Computed values

Compound  Space group  Case  experiment  Method  Remark  Result
MnNi  Pmma  on the lattice of MnPt  -  DFT (LDA)  -  density of states within about 0.4 eV of the Fermi energy 0.928 states/eV per atom; maximum site-projected spin moment 3.540 μB
YAg2GaSi  Cmcm  -  -  HSEsol  -  density of states within about 0.4 eV of the Fermi energy 0.276 states/eV per atom; YAg$_{2}$Si$_{2}$–YAg$_{2}$Ga$_{2}$ mixing energy (I4/mmm endmembers as reference) -6.223 meV/atom
Ta$_{6}$C$_{5}$  #12  -  -  DFT (LDA)  -  density of states within about 0.4 eV of the Fermi energy 0.324 states/eV per atom
ZnWSe$_{4}$  #15  3 GPa  -  r2SCAN+rVV10  doubtful: the average over energy may be far from the value at the Fermi level itself, and can even change the other way  density of states within about 0.4 eV of the Fermi energy 0.284 states/eV per atom
CrAu$_{5}$  #47  -  -  DFT-PBEsol  doubtful: it relaxed to a cell whose proportions differ from the given one's by over 8%  density of states within about 0.4 eV of the Fermi energy 0.415 states/eV per atom; maximum site-projected spin moment 3.662 μB
Fe$_{2}$AlB$_{2}$ MAB phase  -  -  ordered moment 1.22 μB (for Fe, 5 K, SQUID saturation magnetization per Fe atom)  r2SCAN+SOC  -  density of states within about 0.4 eV of the Fermi energy 0.198 states/eV per atom; maximum site-projected spin moment 1.601 μB; max. abs. orbital moment on a single atom 0.012 μB
Ni$_{4}$Al$_{3}$Ge  #229  -  -  DFT (LDA)  -  density of states within about 0.4 eV of the Fermi energy 0.352 states/eV per atom; G$_{VRH}$ 70.03 GPa; modulus of elasticity (Hill average) 186.9 GPa; NiAl–NiGe mixing energy (Pm$\bar{3}$m endmembers as reference) -21.87 meV/atom; ν (Hill average) 0.335; longitudinal wave velocity of the polycrystalline aggregate 6.340 km s⁻¹
platinum monoboride (PtB)  #12  -  -  WC  -  density of states within about 0.4 eV of the Fermi energy 0.279 states/eV per atom
Ca8CoPt  Fm-3m  -  -  DFT (LDA)  -  density of states within about 0.4 eV of the Fermi energy 0.739 states/eV per atom
MnSi$_{4}$  #139  -  -  v2-sregTM  -  density of states within about 0.4 eV of the Fermi energy 0.443 states/eV per atom; spin polarization ratio near the Fermi energy -27.34 %; maximum site-projected spin moment 1.012 μB
Ga$_{7}$PBi$_{6}$  #119  -  -  DFT (LDA)  -  density of states within about 0.4 eV of the Fermi energy 0.141 states/eV per atom
Sr$_{4}$NiPtCu$_{2}$P$_{4}$  #44  +2% (001) biaxial strain  -  DFT-HSE06  doubtful  density of states within about 0.4 eV of the Fermi energy 0.193 states/eV per atom